Calculated properties

## UGeSe in I4/mmm
PBEsol results
net moment: 0.60 μB per atom

## La3Rh4Ge4 in Immm, -1.5% biaxial strain in the (001) plane
r2SCAN results
density of states within about 0.4 eV of the Fermi level: 0.495 states/eV per atom
energy relative to the unstrained cell: 5.125 meV/atom
mean in-plane stress, positive in tension: -2.663 GPa

## triclinic Co$_3$Ge$_3$NiSiTi$_2$ in P1
r2SCAN results
lattice constant a: 5.179 Å
lattice constant b: 5.181 Å
lattice constant c: 5.635 Å
density: 7.136 g/cm³
mean distance to the nearest neighbour: 2.341 Å
shortest distance from Ti to its first shell of neighbours: 2.790 Å

## orthorhombic BiInZr$_4$ in Cmmm, +2% biaxial strain parallel to (100)
r2SCAN results
density of states within about 0.2 eV of the Fermi level: 0.618 states/eV per atom
energy relative to the unstrained cell: 9.888 meV/atom
mean in-plane stress, positive in tension: 3.293 GPa

## orthorhombic AgLi$_2$S$_2$Se$_2$Ta in Fmm2
OFR2 results
calculated smallest direct gap: 1.945 eV

## 1T-TiSe2 in P-3m1
HSE06+D3(BJ) results
calculated band gap: 0.00 eV
experimental value: band gap 0.07 eV (1T, normal state (1x1x1), 300 K, earlier equilibrium experiments)

## tetragonal As$_2$CsMg$_4$Sb in P4/mmm, +1% biaxial strain parallel to (100)
r2SCAN results
remark: doubtful
mean electron mass: 0.24 electron masses

## CaNi3CuB in P6/mmm
SevenNet-0 (machine-learned potential) results
bulk modulus: 122 GPa

## CaZrN2 in R-3m
r²SCAN+rVV10 results
calculated band gap: 0.82 eV

## LuTaSe4 in P2/c, +5.4% shear strain between [001] and [010]
HSE06 results
mean electron mass: 1.17 electron masses

## rhombohedral B$_6$Bi in R-3m
PBEsol results
bulk modulus: 153 GPa

## cubic perovskite NaNbO$_3$
evGW0@r²SCAN results
calculated smallest direct gap: 3.934 eV
experimental value: NaNbO3 (Pbcm): smallest direct gap 4.45 eV (295 K, spectroscopic ellipsometry)

## FeGaI6 in Cm, at 0.5 GPa
rev-vdW-DF2 results
largest spin moment on one atom: 3.456 μB

## orthorhombic GeLa$_2$Mg$_6$Si in Amm2
HISS results
density of states within about 0.2 eV of the Fermi level: 0.360 states/eV per atom

## tetragonal Cl$_{10}$CsLiSn$_4$ in I422
rev-vdW-DF2 results
hole mass (harmonic mean over directions): 1.573 m_e

## rhombohedral Ag$_2$AuCdSc$_4$ in R-3m
PBEsol results
lowest optical phonon at the zone centre (negative if imaginary): 40.79 cm⁻¹